Computed values

compound	symmetry	theory	K$_0$ [GPa]	measured
ordered Mg$_{0.5}$Zn$_{0.5}$Sn$_2$O$_5$	Amm2, #38	r²SCAN	156	-
fluorite-type PtAl2	Fm-3m	PBEsol	139	-
cubic GeTe	Fm-3m, #225	PET-OMAD-S (machine-learned potential)	53	GeTe (rhombohedral, R3m): bulk modulus = 38.7 GPa (ceramic, 300 K, derived from ultrasonic sound velocities)
cobalt nickel silicide (Co$_3$Ni$_2$Si$_{10}$)	I4/mmm, #139	MACE-MPA-0 (machine-learned potential)	191	-